Calculated properties

Formula & Symmetry & Case & Method & Remark & Volume [Å³ per atom] & expt. \\
\hline
monoclinic barium gallium germanide (Ba$_{3}$Ga$_{4}$Ge$_{2}$) & #12 & -0.75% isotropic strain within the (001) plane & r2SCAN meta-GGA & - & 28 & - \\
rhombohedral calcium palladium oxide (CaPd$_{4}$O$_{8}$) & #166 & - & MACE-MPA-0 (machine-learned potential) & - & 14 & - \\
tetragonal Sr$_{3}$Zn intermetallic & #123 & +3% isotropic strain within the (001) plane & PET-MAD-S 1.6 (machine-learned potential) & - & 43 & - \\
orthorhombic Ti$_{5}$NbIr$_{6}$ intermetallic & #71 & - & SevenNet-l3i5 (machine-learned potential) & - & 15 & - \\
orthorhombic tin cadmium selenide (SnCd$_{3}$Se$_{4}$) & #65 & - & r2SCAN meta-GGA & - & 24 & - \\
monoclinic Zn$_{2}$Pb$_{5}$S$_{5}$Se$_{2}$ & #8 & - & SevenNet-l3i5 (machine-learned potential) & - & 28 & - \\
In4GaSb2As3 & Cm & -0.5% biaxial strain in the (100) plane & DFT (PBEsol) & - & 29 & - \\
monoclinic C$_{24}$H$_{16}$S$_{2}$ & #14 & 0.5 GPa & rVV10 & - & 9 & C24H16S2 (P21/c) at ambient pressure: volume 10.14 Å³/atom (293 K, diffraction) \\
monoclinic manganese molybdenum oxide (MnMoO$_{4}$) & #15 & - & rVV10 & not the ground state & 12 & MnMoO4 (C2/m): volume 14.23 Å³/atom (diffraction) \\
cubic CoCu$_{4}$In intermetallic & #216 & +0.8% isotropic strain within the (001) plane & DFT (PBEsol) & - & 13 & - \\
hexagonal lanthanum lutetium scandium oxide (La$_{2}$LuScO$_{6}$) & #187 & - & MS2 & - & 19 & - \\
tetragonal copper uranium oxide (Cu$_{4}$UO$_{5}$) & #87 & - & DFT (PBEsol) & - & 12 & - \\